{"compound": "zinc cyanamide (ZnCN2)", "space_group": "I-42d, tetragonal", "method": "evGW0 from r2SCAN", "Eg^dir (evGW₀) [eV]": 6.41}
{"compound": "Al2GeTe", "space_group": "I-42d, tetragonal", "method": "evGW0 from r2SCAN", "Eg^dir (evGW₀) [eV]": 1.93}
{"compound": "scandium thiophosphate (ScPS4)", "space_group": "P-1, triclinic", "method": "evGW0 from r2SCAN", "Eg^dir (evGW₀) [eV]": 3.77}
{"compound": "AgCd2GaSe4", "space_group": "Cm, monoclinic", "method": "evGW0 from r2SCAN", "Eg^dir (evGW₀) [eV]": 0.63, "measured": "AgCd2GaSe4 (Pmn21): band gap 1.7 eV (293 K, optical absorption edge)"}
{"compound": "chalcopyrite MgGeSb2", "method": "evGW0 from r2SCAN", "Eg^dir (evGW₀) [eV]": 1.17}
{"compound": "CdAlBiTe", "space_group": "R3m, rhombohedral", "method": "evGW0 from r2SCAN", "Eg^dir (evGW₀) [eV]": 0.85}
{"compound": "SrAg2SiS4", "space_group": "I222", "method": "evGW0 from r2SCAN", "Eg^dir (evGW₀) [eV]": 2.64}
{"compound": "boron carbide (B4C)", "space_group": "Cm, monoclinic", "method": "evGW0 from r2SCAN", "Eg^dir (evGW₀) [eV]": 4.47, "measured": "B4C (R-3m): band gap 2.09 eV (boron carbide, exact stoichiometry not stated; later revised value)"}
{"compound": "Cd4OS3", "space_group": "Pmn21, orthorhombic", "method": "evGW0 from r2SCAN", "Eg^dir (evGW₀) [eV]": 2.08}
{"compound": "Mg2ScSbO6", "space_group": "R3, rhombohedral", "method": "evGW0 from r2SCAN", "Eg^dir (evGW₀) [eV]": 6.93}
{"compound": "Rb4SiS4", "space_group": "P42/nmc", "method": "evGW0 from r2SCAN", "Eg^dir (evGW₀) [eV]": 5.15}
{"compound": "ordered Mg0.25Zn0.75Se", "space_group": "P-43m, cubic", "method": "evGW0 from r2SCAN", "Eg^dir (evGW₀) [eV]": 3.23}